DFT results

Ga₄BAs₄Sb [R3m] / PET-OMat-S (machine-learned potential) / mean atomic volume: 22.9 Å³/atom
Hg₄SSe₃ [Amm2] / PBEsol / mean atomic volume: 28.2 Å³/atom
Ba2Cu2Cr2Te5S [Pm] / PBEsol / mean atomic volume: 25.8 Å³/atom
LuScNi₂Ga₄ [Amm2] / PBEsol / mean atomic volume: 15.5 Å³/atom
Nb₃GaN [Cmcm] / PET-OMat-S (machine-learned potential) / mean atomic volume: 14.9 Å³/atom
Zr₃RuLiZn [I4/mmm] / r2SCAN+SOC / mean atomic volume: 18.0 Å³/atom
CdGaNO [Pca21] / PBEsol / mean atomic volume: 13.3 Å³/atom
MgAg₂SnTe₃Se [Cm] / HSE06 / mean atomic volume: 32.1 Å³/atom
PdNiSi₂ [P2₁/m] / r2SCAN / mean atomic volume: 13.4 Å³/atom
Hf₂MnIr₂NiAl₂ [P4̄m2] / vdW-DF3-opt1 / mean atomic volume: 14.6 Å³/atom
inverse trirutile Cr2WO6 [P42/mnm] / MACE-MPA-0 (machine-learned potential) (remark: not the ground state) / mean atomic volume: 11.0 Å³/atom; vs experimental value: volume = 10.35 Å³/atom (diffraction)
In₃P₂As [Pmn2₁] / MACE-MPA-0 (machine-learned potential) / mean atomic volume: 27.6 Å³/atom
Tl₃OAt [P6₃/mmc] / HSE06 / mean atomic volume: 31.2 Å³/atom
Fe4PdNi5 [Pmmm] / BEEF-vdW / mean atomic volume: 11.9 Å³/atom
Ca₃Pd₄Bi₂ [C2/m] / r2SCAN+SOC / mean atomic volume: 23.6 Å³/atom
LaAlPb₂ [P3̄m1] / SevenNet-0 (machine-learned potential) / mean atomic volume: 30.4 Å³/atom
Co₂PdNi₄ [R3̄m] / r2SCAN / mean atomic volume: 11.3 Å³/atom
AlZrTe [P4/nmm] / PBEsol / mean atomic volume: 22.3 Å³/atom
Zn₃CuO₄ [Pm3̄m] / vdW-DF-C09 / mean atomic volume: 9.5 Å³/atom
In₆Ga₄As₃P₅Sb₂ [Cm] / r2SCAN / mean atomic volume: 26.0 Å³/atom
BaSrVO₄ [Cmcm] / r2SCAN / mean atomic volume: 14.0 Å³/atom
Ga₃Al₂PAs₄ [Cm] / r2SCAN+D3(BJ)-ATM / mean atomic volume: 22.0 Å³/atom
yttrium disulfide (YS₂) [P1̄] / MS0 / mean atomic volume: 23.2 Å³/atom
Ca4Fe4P4C3N [I4mm] / r2SCAN+rVV10 / mean atomic volume: 14.2 Å³/atom
Pb2SnSSe2 [Cm] / SevenNet-l3i5 (machine-learned potential) / mean atomic volume: 28.3 Å³/atom
rhombohedral LaAlO3 [R-3c] / r2SCAN / mean atomic volume: 10.9 Å³/atom; vs experimental value: volume = 10.85 Å³/atom (diffraction)
CaYAuGe [F4̄3m] / PET-OMAD-S (machine-learned potential) / mean atomic volume: 22.4 Å³/atom
Co₂NiAg [I4/mmm] / PET-OMat-S (machine-learned potential) / mean atomic volume: 12.6 Å³/atom
Al₄ZrSiO₁₀ [Amm2] / HSE06 / mean atomic volume: 10.1 Å³/atom
Al₂Ga₄SeS₅ [Cm] / PET-MAD-S 1.6+D3(BJ) (machine-learned potential) / mean atomic volume: 22.0 Å³/atom
Cu₄MnNiGe₂S₈ [Amm2] / MACE-MPA-0 (machine-learned potential) / mean atomic volume: 18.6 Å³/atom
Li₂MgCoF₆ [R3] / r2SCAN / mean atomic volume: 10.1 Å³/atom